Simulation summary

Crystal & Space group & System & lab value & Method & Remark & Result \\
\hline
MgCrO₄ & #63 & - & - & DD-RSH-CAM & - & calculated energy gap 5.6 eV \\
SbSiTe₃ & #148 & - & - & vdW-DF-cx & - & D_calc 5.65 g/cc; energy above the lowest-energy combination of other phases -28 meV/atom \\
BiIn2S4 & Imma & - & - & r2SCAN+rVV10, from the Fermi surface & - & average plasma frequency ωp 3.17 eV \\
W & #229 & - & plasma energy = 6.41 eV (Drude fit by eye to infrared optical constants) & the bands' velocities (r2SCAN, with PBEsol's spin-orbit correction) & - & ħω_p (r²SCAN) 6.77 eV \\
Ca₂P₂Se₆ & #14 & - & - & G0W0@r2SCAN (with r2SCAN's spin-orbit coupling added) & - & calculated minimum direct band gap (G0W0+SOC) 3.73 eV; calculated difference between the direct and fundamental band gaps (G0W0+SOC) 0.03 eV \\
Lu₃Fe₇Co₂ & #166 & (101̄1) facet & - & r2SCAN & - & specific surface energy 1.9 J m-2 \\
cubic YSn₃ & - & - & - & r2SCAN & - & calculated energy gap 0.0 eV \\
CaLa₄Mo₂O₁₂ & #12 & temperature: 300 & - & r2SCAN+U & - & c-axis lattice thermal conductivity at 300 K from the Boltzmann transport equation with r2SCAN+U 4.43 W/m-K; relative increase in r²SCAN+U κph at T = 300 K with isotope scattering switched off 0.36 % \\
KSrVO₄ & #19 & - & - & HSE06 & - & calculated energy gap 5.5 eV \\
NaSrSnNbO₆ & #216 & - & - & HSEsol & - & average volume per atom 13 A^3/atom \\
CsEr₂Cu₃S₅ & #63 & - & - & HSEsol & 4f levels left out & calculated minimum direct energy gap 2.45 eV; calculated band gap including spin-orbit coupling 2.43 eV \\
InSb₃Se₆ & #160 & - & - & r2SCAN+rVV10 & - & modulus of elasticity in shear 17 GPa; elastic modulus 45 GPa \\
Gd₃CuO₆ & #2 & - & - & r2SCAN+U, with HSE06's ε∞ & - & highest Γ-point phonon frequency including LO–TO splitting 673 1/cm; birefringence in the static limit 1.375 \\
NaP & #19 & - & - & phonons at Γ and the response to a field (r2SCAN) & - & static relative permittivity supplied to AMSET 12.8; polar phonon effective energy ħω_eff 20 meV \\
chalcopyrite CuAlSe₂ & - & (110) facet & - & r2SCAN & - & specific surface energy 0.5 J m-2 \\
Cu₂ZnSiSeS₃ & #1 & - & - & r2SCAN & - & modulus of elasticity in shear 37 GPa; elastic modulus 96 GPa \\
Ra₃Co(CN)₃ & #176 & - & - & r2SCAN & - & modulus of elasticity in shear 23 GPa; elastic modulus 59 GPa \\
CuCd₂InS₄ & #121 & - & - & HSE06 & - & a-axis lattice thermal conductivity at 300 K (BTE, HSE06) 7.63 W/m-K; lattice contribution to the thermal conductivity along b at 300 K (Boltzmann transport, HSE06 hybrid functional) 7.63 W/m-K; lattice thermal conductivity along the c axis at 300 K (BTE, HSE06) 8.34 W/m-K; cutoff MFP giving half of the total lattice thermal conductivity at 300 K by the BTE with the HSE06 hybrid functional 200.6 nm; average lattice thermal conductivity without isotope scattering at 300 K from the Boltzmann transport equation using HSE06 7.94 W/m-K; fraction of the scattering of heat-carrying phonons arising from four-phonon (4ph) processes in an HSE06 Boltzmann transport calculation at 300 K 21.8 % \\
triclinic CuWO4 & P-1 & - & bulk modulus = 139 GPa & r2SCAN & - & incompressibility 117 GPa \\
wittichenite-type Cu₃SbS₃ & - & - & Cu3SbS3 (phase not stated): band gap = 1.83 eV (approximate value) & DD-RSH-CAM with spin-orbit coupling & - & calculated energy gap 2.1 eV \\
GeSi3 & P-4m2 & - & Si0.75Ge0.25 (alloy, amorphous): thermal conductivity = 0.76 W/(m K) (film, differential 3-omega), thermal conductivity = 0.76 W/(m K) (298 K, sputtered film, out-of-plane) & r2SCAN & - & r2SCAN-BTE κl ∥ a at 300 K 92.48 W/m-K; κph(300 K) parallel to b from the Peierls–Boltzmann equation at the r²SCAN level 92.48 W/m-K; lattice thermal conductivity κL in the c direction at 300 K from the phonon BTE with the r2SCAN functional 69.92 W/m-K; cutoff MFP giving half of the total lattice thermal conductivity at 300 K by the BTE with the r2SCAN meta-GGA 1210.4 nm; κL (avg., isotopically pure, 300 K, r2SCAN-BTE) 95.29 W/m-K; relative weight of four-phonon processes in the scattering of heat-conducting phonons at 300 K (r2SCAN Boltzmann transport) 6.0 % \\
pyrochlore La2Hf2O7 & Fd-3m & - & - & the Bethe-Salpeter equation for an X-ray absorption spectrum (on r2SCAN's bands) & at one of O's 2 sites & O K-edge XANES first-peak cross section (BSE) 1.97 Mb \\
monoclinic FeAsO₄ & - & - & - & r2SCAN+U & - & modulus of elasticity in shear 41 GPa; elastic modulus 105 GPa \\
LaRhSbO6 & P312 & - & - & r2SCAN & the magnetic order is undecided & net magnetic moment μ 0.1 μB per atom \\